AgZn₂AlS₄ (space group I4̄2m) by HSE => calculated band gap 3.1 eV
Bi2MgTe4 (space group R-3m) by HSE => calculated band gap 1.2 eV
Ti4GeSb2 (space group I4/mcm) by r²SCAN => calculated band gap 0.0 eV
Ag₃Hg₂In₃Te₈ (space group P4̄) by r2SCAN+rVV10 => calculated band gap 0.3 eV
Li₄TiS₄ (space group I4̄2m) by HSE => calculated band gap 3.5 eV
V₂₅O₃₂ (space group C2) by HSE => calculated band gap 0.9 eV
Pr₃Pd₂Ge₃ (space group Cmcm) by HSE (remark: 4f levels left out) => calculated band gap 0.0 eV
Fe2Co2Al7 (space group R-3m) by r²SCAN => calculated band gap 0.0 eV
V₃CSb (space group Cmcm) by r²SCAN => calculated band gap 0.0 eV
Sb₂TeBr (space group R3̄m) by HSE => calculated band gap 0.3 eV
Sr₄FePtO₈ (space group Cmmm) by HSE => calculated band gap 0.9 eV
NaTeF₅ (sodium pentafluorotellurate(IV)) (space group Pnma) by r2SCAN+rVV10 => calculated band gap 5.9 eV
BeCdGe₂As₄ (space group I4̄) by r2SCANh => calculated band gap 1.1 eV
C₅H₈S₂ (space group P2₁/c) by r2SCAN+D4 => calculated band gap 3.9 eV
Ba2ZnN2 (space group I4/mmm) by r²SCAN => calculated band gap 0.7 eV
Sb₂Se₅ (antimony pentaselenide) (space group Fdd2) by HSE => calculated band gap 1.6 eV
LaRu2Si2 (space group I4/mmm), no spin by r²SCAN => calculated band gap 0.0 eV [observed: LaRu2Si2 (ThCr2Si2 type, I4/mmm): band gap 0 eV (a metal, no gap)]
Mn₁₇Fe₁₂ (space group I4̄3m) by r²SCAN => calculated band gap 0.0 eV
Gd₅Au₂Te (space group I4/mcm) by r²SCAN => calculated band gap 0.0 eV
SmNbO₄ (samarium niobate) (space group C2/c) by HSE (remark: 4f levels left out) => calculated band gap 5.2 eV [observed: band gap 4.95 eV (monoclinic fergusonite, powder, UV-vis diffuse reflectance)]
Magnéli phase V₅O₉ (space group P1̄) by HSE => calculated band gap 0.8 eV [observed: band gap 0.2 eV]
NbV₂O₆ (space group P4₂/mnm) by HSE => calculated band gap 0.9 eV
PrMn₂Si₂B (space group P4/mmm) by r²SCAN (remark: 4f levels left out) => calculated band gap 0.0 eV
CaLa12Ni6 (space group Im-3) by r²SCAN => calculated band gap 0.0 eV
AgZn2AlTe4 (space group I-42m) by HSE => calculated band gap 2.0 eV
AgZn2GaS4 (space group I-42m) by HSE => calculated band gap 2.7 eV
MgCo₃O₆ (space group C2/m) by r²SCAN => calculated band gap 0.0 eV
La₂MgIr₂ (space group C2/c) by HSE => calculated band gap 0.0 eV
monoclinic zinc tungstate by DD-r2SCANH with spin-orbit coupling => calculated band gap 5.0 eV
TlY(BO₃)₂ (space group R3̄) by HSE => calculated band gap 4.0 eV
Ti₆O (space group P3̄1c) by r²SCAN => calculated band gap 0.0 eV
Ga₄SnSb₂Se (space group I4̄) by HSE => calculated band gap 0.5 eV